- triclinic tantalum dinitride (P1̄): r2SCAN average volume per atom 15 Å^3/atom
- tetragonal Sr₃VO₅ (I4/mcm): HSE06 average volume per atom 14 Å^3/atom
- triclinic PtSi₂As₄ (P1̄), no spin: r²SCAN+rVV10 average volume per atom 21 Å^3/atom
- MnFeO2(OH) (Cmc21): r²SCAN+U+rVV10 average volume per atom 10 Å^3/atom
- tetragonal Cu₃FeIn₂Te₆ (P4̄m2): r²SCAN+rVV10 average volume per atom 29 Å^3/atom
- rhombohedral manganese ferrite (R3̄m): r²SCAN+U+rVV10 average volume per atom 12 Å^3/atom [experiment: MnFe2O4 (Fd-3m): volume = 10.96 Å³/atom (diffraction)]
- tetragonal Ti₂Mo₃Al₅ (I4̄): r2SCAN average volume per atom 15 Å^3/atom
- monoclinic Pt₅Ge (C2/m): r2SCAN average volume per atom 15 Å^3/atom
- tetragonal Lu₄FeCo₃C₄ (P4₂/mmc): r2SCAN average volume per atom 14 Å^3/atom
- monoclinic ZrMo₂O₆ (P2₁/c): r²SCAN+rVV10 average volume per atom 11 Å^3/atom
- monoclinic CuMgO₂ (C2/m): r²SCAN+U average volume per atom 10 Å^3/atom
- trigonal SnIrTeSe₆ (P312): r²SCAN+rVV10 average volume per atom 25 Å^3/atom
- BaBiS2F (Pmn21): r²SCAN+rVV10 average volume per atom 25 Å^3/atom
- ZrTi2Ni3As (Cmmm): r2SCAN average volume per atom 15 Å^3/atom
- tetragonal Mn₃As (P4/nmm): r²SCAN+rVV10 average volume per atom 15 Å^3/atom
- Co2Ge3 (P-3m1), no spin: r2SCAN average volume per atom 14 Å^3/atom